DFT results

Ba<sub>4</sub>HgCdAs<sub>4</sub> (space group Cm, No. 8)
functional: r²SCAN
formation enthalpy: -1.1 eV/atom

YAgO2 (space group R-3m)
functional: HSE
total (electronic + ionic) dielectric constant: 10

PbGaI<sub>5</sub> (space group P4/n, No. 85)
functional: r2SCAN+rVV10
calculated density: 5.15 g/cc
cohesion energy: 2.51 eV/atom

potassium hexafluorohafnate (K<sub>2</sub>HfF<sub>6</sub>) (space group P-3m1, No. 164)
functional: HSE
calculated minimum direct band gap: 9.52 eV

monoclinic zinc molybdate
functional: r²SCAN
formation enthalpy: -2.0 eV/atom
experiment: ZnMoO4 (P-1): formation enthalpy -1139.7 kJ/mol, or -1.9687 eV/atom

Ba4ZnSn2WO12 (space group P4/mmm)
functional: r²SCAN
incompressibility: 143 GPa

BaCd2As2 (space group P-3m1)
functional: r²SCAN
atomic volume: 28 A^3/atom

Li<sub>2</sub>SrTiO<sub>4</sub> (space group I-42m, No. 121)
functional: r²SCAN
total magnetic moment per atom: 0.0 Bohr magnetons per atom

InMoS<sub>2</sub> (space group P-6m2, No. 187)
functional: r2SCAN+rVV10
highest Drude plasma frequency along any direction: 6.05 eV
difference between the maximum and minimum plasma frequencies: 2.15 eV

Cs2RbKBr4 (space group R-3m)
functional: r2SCAN+rVV10
calculated band gap: 4.8 eV

Ho2Ni2BeB6 (space group Cmmm)
functional: r²SCAN
remark: 4f moments left out
total magnetic moment per atom: 0.0 Bohr magnetons per atom

La<sub>2</sub>(N<sub>2</sub>)(CN<sub>2</sub>) (space group R-3m, No. 166)
functional: r2SCAN+rVV10
calculated density: 4.96 g/cc
energy above the convex hull of competing phases: 139 meV per atom
cohesion energy: 6.03 eV/atom

NdPt<sub>2</sub>O<sub>4</sub> (space group P4<sub>2</sub>/mmc, No. 131)
functional: r2SCAN+rVV10
highest Drude plasma frequency along any direction: 4.14 eV
difference between the maximum and minimum plasma frequencies: 3.25 eV

HfNbMo<sub>4</sub> (space group P4mm, No. 99)
functional: r²SCAN
formation enthalpy: -0.1 eV/atom

KAg<sub>2</sub>PS<sub>4</sub> (space group I-42m, No. 121)
functional: DD-RSH-CAM with spin-orbit coupling
calculated band gap: 2.9 eV
experiment: optical gap 2.92 eV (at an unstated temperature, from a Tauc plot)

monoclinic CsTa(PO4)2 (space group C2/m)
functional: r²SCAN
total (electronic + ionic) dielectric constant: 9

VRuAs (space group Pnma, No. 62)
functional: HSE
calculated band gap: 0.0 eV

BaSr<sub>3</sub>Ti<sub>4</sub>O<sub>12</sub> (space group Cm, No. 8)
functional: r²SCAN
atomic volume: 12 A^3/atom

Li<sub>3</sub>DySb<sub>2</sub> (space group P-3m1, No. 164)
functional: r²SCAN
calculated density: 5.55 g/cc
energy above the convex hull of competing phases: -13 meV per atom
DOS at the Fermi level: 0.01 per eV per atom

Tl<sub>2</sub>AgScCl<sub>6</sub> (space group C2/m, No. 12)
functional: r2SCAN+rVV10
maximum zone-center phonon frequency without the nonanalytic correction: 306 cm^-1
phonon frequency ω of the strongest Raman-active mode with 120 < ω < 400 cm⁻¹: 306 cm^-1
Raman efficiency of the most intense line between 120 and 400 cm⁻¹: 248.5 10⁻⁹ per cm and steradian
Raman efficiency summed over all non-longitudinal modes between 120 and 400 cm⁻¹: 512.4 10⁻⁹ per cm and steradian
Raman peak area ratio A(strongest, 120–400 cm⁻¹)/A(total above 50 cm⁻¹) for non-LO modes: 45 %

Ca3Bi2Ge3O12 (space group Ia-3d)
functional: r²SCAN
formation enthalpy: -2.2 eV/atom

silver orthovanadate (Ag<sub>3</sub>VO<sub>4</sub>) (space group P-43n, No. 218)
functional: r²SCAN
calculated density: 6.41 g/cc
energy above the convex hull of competing phases: 33 meV per atom
cohesion energy: 4.31 eV/atom

Pd5In4Ga (space group P4/mmm), wavelength: 800, thickness: 10
functional: r2SCAN, from the optical spectrum
ħω_p (Drude): 7.24 eV

Li2MgB4 (space group R-3m)
functional: r²SCAN
calculated density: 1.76 g/cc
cohesion energy: 4.41 eV/atom
DOS at the Fermi level: 0.196 per eV per atom